DFT results

When WHf4 (space group I4/m) is calculated with PBEsol, the near-Fermi-level density of states (DOS, window half-width ≈ 0.2 eV) is 1.218 states/eV per atom.
When Bi2HfBa (space group R-3m) is calculated with r²SCAN+SOC, the near-Fermi-level density of states (DOS, window half-width ≈ 0.2 eV) is 0.226 states/eV per atom and the ⟨v_F⟩ is 5.582 10⁵ m/s.
When FeLa2MgS6 (space group R-3) is calculated with PBEsol, the near-Fermi-level density of states (DOS, window half-width ≈ 0.2 eV) is 0.604 states/eV per atom, the spin polarization near E_F is -77.88 %, the polycrystalline shear modulus in the Voigt-Reuss-Hill approximation is 21.79 GPa, the Hill-averaged Young's modulus is 59.61 GPa, the elastic tensor component C11 is 124.6 GPa and the elastic tensor component C12 is 73.08 GPa.
When Sr2Cr3As2O2 (space group I-4m2) (at 12 GPa) is calculated with HSE06, the near-Fermi-level density of states (DOS, window half-width ≈ 0.2 eV) is 0.171 states/eV per atom, the spin polarization near E_F is 2.74 % and the largest single-site spin moment (m_max) is 3.542 μ_B. In the lab, Sr2Cr3As2O2 (I4/mmm) at ambient pressure shows an ordered moment of 2.19 μB (for Cr, 4 K, neutron powder diffraction).
When ZnGaLa (space group C2/m) is calculated with HSE06, the near-Fermi-level density of states (DOS, window half-width ≈ 0.2 eV) is 0.356 states/eV per atom.
When Ga3Pt2Y (space group P6/mmm) is calculated with HSE06, the near-Fermi-level density of states (DOS, window half-width ≈ 0.2 eV) is 0.290 states/eV per atom.
When CuScMg2 (space group P4mm) is calculated with PBEsol, the near-Fermi-level density of states (DOS, window half-width ≈ 0.2 eV) is 0.585 states/eV per atom, the polycrystalline shear modulus in the Voigt-Reuss-Hill approximation is 32.65 GPa, the Hill-averaged Young's modulus is 81.45 GPa, the elastic tensor component C11 is 95.23 GPa, the elastic tensor component C12 is 28.48 GPa and the elastic tensor component C13 is 42.67 GPa.
We ran HSE06 on In3Al2NAs4 (space group R3m) (on the lattice of In3Al2NP4) and found that its near-Fermi-level density of states (DOS, window half-width ≈ 0.2 eV) is 0.027 states/eV per atom.
We ran LDA on Pd (palladium) and found that its near-Fermi-level density of states (DOS, window half-width ≈ 0.2 eV) is 2.270 states/eV per atom, its ⟨v_F⟩ is 2.900 10⁵ m/s, its direction-averaged Drude plasma frequency is 7.323 eV and its ⟨ρλ⟩ (orientational average) is 4.098 10⁻¹⁶ Ω m². Measurements on it find a plasma energy of 5.5 eV.
We ran optB88-vdW on YHfIr2Al (space group I-4m2) and found that its near-Fermi-level density of states (DOS, window half-width ≈ 0.2 eV) is 0.691 states/eV per atom.
When Sc2InSe (space group R-3m) is calculated with LDA, the near-Fermi-level density of states (DOS, window half-width ≈ 0.2 eV) is 0.583 states/eV per atom and the ⟨v_F⟩ is 3.661 10⁵ m/s.
When RuSi2 (space group I4/mcm) (on the lattice of CoSi2) is calculated with HSE06, the near-Fermi-level density of states (DOS, window half-width ≈ 0.2 eV) is 0.417 states/eV per atom.
When ZnCo4Hf3 (space group R-3m) is calculated with GAM, the near-Fermi-level density of states (DOS, window half-width ≈ 0.2 eV) is 0.401 states/eV per atom, the spin polarization near E_F is 65.59 % and the largest single-site spin moment (m_max) is 0.880 μ_B.
We ran LDA+SOC on MnSi2 (manganese disilicide) (space group P6422) (on the lattice of VSi2) and found that its near-Fermi-level density of states (DOS, window half-width ≈ 0.2 eV) is 0.489 states/eV per atom, its largest single-site spin moment (m_max) is 1.057 μ_B and its largest orbital moment magnitude on any atom is 0.007 μ_B.
When CuNi (space group Pm-3m) is calculated with r2SCAN, the near-Fermi-level density of states (DOS, window half-width ≈ 0.2 eV) is 1.385 states/eV per atom, the ⟨v_F⟩ is 2.059 10⁵ m/s, the spin polarization near E_F is -70.12 % and the largest single-site spin moment (m_max) is 0.235 μ_B.
When Lu2RuAgC (space group P4/mmm) is calculated with vdW-DF2, the near-Fermi-level density of states (DOS, window half-width ≈ 0.2 eV) is 0.488 states/eV per atom, the polycrystalline shear modulus in the Voigt-Reuss-Hill approximation is 50.68 GPa, the Hill-averaged Young's modulus is 131.0 GPa, the elastic tensor component C11 is 184.7 GPa, the elastic tensor component C12 is 34.93 GPa and the elastic tensor component C13 is 55.79 GPa.
We ran LDA on PtCoSi2 (space group Pmc21) and found that its near-Fermi-level density of states (DOS, window half-width ≈ 0.2 eV) is 0.232 states/eV per atom.
We ran PBEsol on NbHf3CN3 (space group I4mm) and found that its near-Fermi-level density of states (DOS, window half-width ≈ 0.2 eV) is 0.276 states/eV per atom, its polycrystalline shear modulus in the Voigt-Reuss-Hill approximation is 182.1 GPa, its Hill-averaged Young's modulus is 449.0 GPa, its elastic tensor component C11 is 628.5 GPa, its elastic tensor component C12 is 120.9 GPa and its elastic tensor component C13 is 112.4 GPa.
We ran PBEsol on Hf2ZnGa (space group P4/mmm) and found that its near-Fermi-level density of states (DOS, window half-width ≈ 0.2 eV) is 0.713 states/eV per atom, its ⟨v_F⟩ is 3.683 10⁵ m/s, its polycrystalline shear modulus in the Voigt-Reuss-Hill approximation is 50.78 GPa, its Hill-averaged Young's modulus is 133.7 GPa, its elastic tensor component C11 is 165.9 GPa and its elastic tensor component C12 is 97.92 GPa.
We ran HSE06 on Mg2Sc6N (space group Fm-3m) and found that its near-Fermi-level density of states (DOS, window half-width ≈ 0.2 eV) is 0.496 states/eV per atom.
We ran r2SCAN on CuLaGe2Si (space group I4mm) and found that its near-Fermi-level density of states (DOS, window half-width ≈ 0.2 eV) is 0.317 states/eV per atom, its direction-averaged Drude plasma frequency is 5.798 eV, its ħω_p,ab is 6.808 eV, its intraband plasma frequency ω_p (E ∥ c) is 2.860 eV, its ⟨ρλ⟩ (orientational average) is 13.78 10⁻¹⁶ Ω m² and its resistivity–mean free path product in the basal plane is 10.27 10⁻¹⁶ Ω m².
When GaTiZr4 (space group P4/mmm) is calculated with rMS-RPBEl, the near-Fermi-level density of states (DOS, window half-width ≈ 0.2 eV) is 1.117 states/eV per atom.
When SnRuCa (space group P4/nmm) is calculated with PBEsol, the near-Fermi-level density of states (DOS, window half-width ≈ 0.2 eV) is 0.407 states/eV per atom, the polycrystalline shear modulus in the Voigt-Reuss-Hill approximation is 30.23 GPa, the Hill-averaged Young's modulus is 77.56 GPa, the elastic tensor component C11 is 116.9 GPa, the elastic tensor component C12 is 42.32 GPa and the elastic tensor component C13 is 34.11 GPa.
When Si4GeSn3 (space group Cmm2) (+3% biaxial strain in the (001) plane) is calculated with TPSS, the near-Fermi-level density of states (DOS, window half-width ≈ 0.2 eV) is 0.031 states/eV per atom.